rev-vdW-DF2 gives InAlP$_{2}$ (P-4m2) a computed energy gap of 1.58 eV. When Al0.5In0.5P (alloy, F-43m) is measured, the smallest direct gap is 2.61 eV (film, 6e+17 carriers per cm³, p-type cladding layer in laser structure, photoreflectance).
PBEsol predicts that Al$_{6}$P$_{4}$SbAs (C222) has a computed energy gap of 1.05 eV.
HISS predicts that Cs$_{2}$K$_{2}$Mg$_{4}$Sb$_{3}$As (I4mm) has an electron band mass of 0.20 m0.
PET-MAD-S 1.6 (machine-learned potential) gives Ba$_{4}$AsSe$_{3}$ (Pm-3m) a softest optical mode frequency at q = 0 (negative if unstable) of 58.30 cm⁻¹.
r2SCAN+D3(BJ) gives alpha-oxygen (O) (initial structure: C2/c) a G$_{H}$ of 1.65 GPa, a polycrystalline Young's modulus (Hill) of 4.36 GPa, a max. atomic spin moment m$_{s}$ of 0.659 Bohr magnetons, a ΔE relative to C2/m of 0.00 meV/atom and a ν$_{H}$ of 0.324.
r2SCAN gives CS$_{2}$ (Cmce) (remark: doubtful) a hole eff. mass (directional harmonic avg.) of 1.721 m0.
HSE12s predicts that Sc$_{3}$NiGa$_{3}$Ge$_{2}$ (P-62m) has a DOS within ~0.2 eV of E$_{F}$ of 0.398 states/eV per atom.
PBEsol gives ScHf$_{2}$VC$_{4}$ (P2/m) (-4.5% equibiaxial strain in (010)) a computed energy gap of 0.00 eV.
PET-OMat-S (machine-learned potential) gives Y3Ru2Pb (P4/mmm) a second-order elastic constant C$_{44}$ of 30.12 GPa, a ν$_{H}$ of 0.318, a polycrystalline P-wave velocity of 3.814 km/s, a v$_{t}$ (polycrystal) of 1.969 km/s and an elastic-constant Debye temperature T$_{D}$ of 231.3 K.
AM05 gives Nb$_{4}$AlN$_{3}$ (P6$_{3}$/mmc) a computed energy gap of 0.00 eV.
LDA gives L10 NiPt (+2.4% equibiaxial strain in (100)) a DOS within ~0.2 eV of E$_{F}$ of 1.820 states/eV per atom, a Fermi velocity averaged over the Fermi surface of 2.863 10⁵ m/s, a spin polarization near E$_{F}$ of -23.28 %, a max. atomic spin moment m$_{s}$ of 0.454 Bohr magnetons, a strain-induced change in total energy of 18.33 meV/atom and a mean in-plane stress σ$_{∥}$ (positive = tensile) of 9.112 GPa. Experiment gives unstrained Ni0.5Pt0.5 (alloy, Fm-3m) an ordered moment of 0.28 μB (for Ni, magnetic diffuse neutron scattering).
PBEsol gives Mo4Cr3WMn4Ga4 (P-43m) (on the lattice of Mo4Cr3WMn4Al4) a ⟨d$_{NN}$⟩ of 2.550 Å and an average Ga-site bond length (14 nearest neighbors) of 2.745 Å.